SCAN+rVV10 predicts that B4P2AsSb [Amm2] (at 5 GPa) has a calculated smallest direct gap of 0.932 eV.

PBEsol predicts that zinc-blende MgSe [F-43m, no. 216] (+1.5% (111) biaxial strain) has a calculated smallest direct gap of 2.337 eV. As measured, unstrained MgSe (zinc blende, F-43m) has a band gap of 4.05 eV (300 K).

PBEsol0 gives AcCs2LaS3Te [Pm, no. 6] (at the lattice parameters of Cs2AcLaSeS3) a calculated smallest direct gap of 3.223 eV.

WC gives GaN6Sc5 [Pmmm, no. 47] a calculated smallest direct gap of 0.241 eV.

vdW-DF3-opt2 gives BCl3 [P63/m, no. 176] (pressure: 3 GPa) a calculated smallest direct gap of 4.328 eV.

LDA predicts that Al3As5In2 [I-4m2, no. 119] has a calculated smallest direct gap of 0.889 eV.

HSE06 gives stannite CdCu2SiTe4 [I-42m, no. 121] a calculated smallest direct gap of 1.320 eV.

HSE06 predicts that CdHgMg2S3Se [Pm, no. 6] has a calculated smallest direct gap of 2.091 eV.

HSE06 gives Au2S [Pn-3m, no. 224] (pressure: 2 GPa) a calculated smallest direct gap of 2.876 eV.

HSE06 gives CdMg2S3 [Cc, no. 9] (at the lattice parameters of Mg2ZnS3) a calculated smallest direct gap of 3.936 eV.

HSE06 gives AlCl6Cs2Na [Fm-3m, no. 225] a calculated smallest direct gap of 5.496 eV.

r²SCAN+D4 predicts that Mg2N3P [Cmc21, no. 36] has a calculated smallest direct gap of 5.052 eV.

HSE06 predicts that Mg2LiAlSe4 [Cm] has a calculated smallest direct gap of 2.868 eV.

HSE06 gives zinc-blende GaAs [F-43m] (+2% biaxial strain in the (110) plane, other dimensions held) a calculated smallest direct gap of 0.958 eV. In the lab, unstrained GaAs (sphalerite, F-43m) shows a band gap of 1.42 eV (298 K).

HSE06 gives stannite Cu2GeS4Zn [I-42m, no. 121] (-1.5% (001) biaxial strain) a calculated smallest direct gap of 1.774 eV, an elastic strain energy of 2.711 meV/atom and a mean in-plane stress σ∥ (positive = tensile) of -1.559 GPa. Experimentally, unstrained Cu2GeS4Zn (stannite, I-42m) has a band gap of 2.25 eV (300 K, direct).

HSE06 predicts that Ba2HfO6Zr [Fm-3m, no. 225] (-1% (001) biaxial strain) has a calculated smallest direct gap of 4.910 eV, an elastic strain energy of 3.883 meV/atom and a mean in-plane stress σ∥ (positive = tensile) of -3.981 GPa.

HSE06 predicts that C5Si4Sn [Imm2, no. 44] has a calculated smallest direct gap of 1.815 eV and a reciprocal of the direction-averaged inverse hole effective mass of 0.552 m0.

LAK gives zircon-type LuO4P [I41/amd, no. 141] (pressure: 8 GPa) a calculated smallest direct gap of 7.353 eV. When LuO4P (I41/amd) at ambient pressure is measured, the optical gap is 8.6 eV (host exciton creation energy).

DD-RSH-CAM predicts that B2HfPbSe6 [R-3, no. 148] has a calculated smallest direct gap of 1.976 eV.

HISS gives Al3As3Ga2Sb2 [Cm, no. 8] (+0.5% (001) biaxial strain) a calculated smallest direct gap of 1.918 eV, an elastic strain energy of 0.533 meV/atom and a mean in-plane stress σ∥ (positive = tensile) of 0.679 GPa.

HSE03 predicts that O3Te [R-3c, no. 167] (+1.6% biaxial strain in (10-10), no Poisson relaxation) has a calculated smallest direct gap of 2.400 eV.

DD-RSH-CAM predicts that orthorhombic Cu2S4SiZn has a calculated smallest direct gap of 3.302 eV. In the lab, it shows a smallest direct gap of 3.32 eV (wurtz-stannite, 300 K).

WC gives As2B3Sb [P3m1, no. 156] (-1.5% (10-10) biaxial strain) a calculated smallest direct gap of 1.578 eV.

r²SCAN+D4 gives BiCa2Rb2Sb [P4mm, no. 99] (-1.5% [100] uniaxial strain) a calculated smallest direct gap of 1.791 eV.